Calculated properties

- Y$_{3}$Ga$_{5}$O$_{12}$ garnet: GGA-PBEsol cell volume per atom 11.5 A^3/atom [observed: volume 11.55 Å³/atom (diffraction)]
- Ca$_{2}$Cu$_{2}$HfS$_{5}$ in C2/m: r²SCAN+rVV10 cell volume per atom 18.9 A^3/atom
- CaMoO$_{3}$ in Pnma: GGA-PBEsol cell volume per atom 11.6 A^3/atom [observed: volume 11.84 Å³/atom (diffraction)]
- CaCu5-type LaCu$_{5}$ in P6/mmm: r²SCAN cell volume per atom 15.5 A^3/atom
- CaSnGeO5 in P-1: r²SCAN cell volume per atom 12.8 A^3/atom
- Ac2Al3Si in Pmm2: r²SCAN cell volume per atom 26.6 A^3/atom
- CuMgInTe$_{3}$ in C222$_{1}$: r²SCAN+rVV10 cell volume per atom 31.0 A^3/atom
- hexagonal tungsten carbide in P$\bar{6}$m2: GGA-PBEsol cell volume per atom 10.3 A^3/atom [observed: volume 10.32 Å³/atom (diffraction)]
- antimony nitride (SbN) in Cmc2$_{1}$, no spin: r²SCAN+rVV10 cell volume per atom 18.4 A^3/atom
- Fe$_{11}$Rh$_{5}$ in P4/mmm: r²SCAN cell volume per atom 12.8 A^3/atom
- Pb8Ti7SiO24 in Pm-3m: HSE cell volume per atom 11.8 A^3/atom
- TiGeO4 in P-421m: r²SCAN+rVV10 cell volume per atom 9.8 A^3/atom
- Rh$_{6}$CuAl$_{5}$ in Cmmm: r²SCAN cell volume per atom 13.1 A^3/atom
- Ca16Al24Cr3O60(SO4) in I-4: r²SCAN cell volume per atom 14.8 A^3/atom
- Na1 O7 P2 Y1 in P2₁/m: r²SCAN cell volume per atom 14.8 A^3/atom
- Ag$_{2}$ZnSiTe$_{2}$Se$_{2}$ in C2: r²SCAN+rVV10 cell volume per atom 26.4 A^3/atom
- TiS2 in P-3m1: r²SCAN cell volume per atom 20.2 A^3/atom [observed: volume 18.96 Å³/atom (diffraction)]
- HoFeC$_{2}$ in Amm2: r²SCAN cell volume per atom 12.1 A^3/atom
- Mg$_{3}$PdCu in Cmcm: r²SCAN cell volume per atom 16.8 A^3/atom
- U$_{3}$Fe$_{2}$Si$_{7}$ in Cmmm: r²SCAN cell volume per atom 16.4 A^3/atom [observed: volume 16.44 Å³/atom (diffraction)]
- Sr$_{3}$Ca$_{2}$Bi$_{3}$ in P6$_{3}$/mcm: r²SCAN+rVV10 cell volume per atom 35.2 A^3/atom
- Mo$_{2}$SbS$_{2}$ in C2/m: r²SCAN cell volume per atom 21.2 A^3/atom [observed: Mo2SbS2 (P21/m): volume 18.68 Å³/atom (diffraction)]
- BaCa$_{15}$Ge$_{16}$O$_{48}$ in Cm: r²SCANh cell volume per atom 10.4 A^3/atom
- LiCuIn2Te4 in I-4: r²SCAN+rVV10 cell volume per atom 31.2 A^3/atom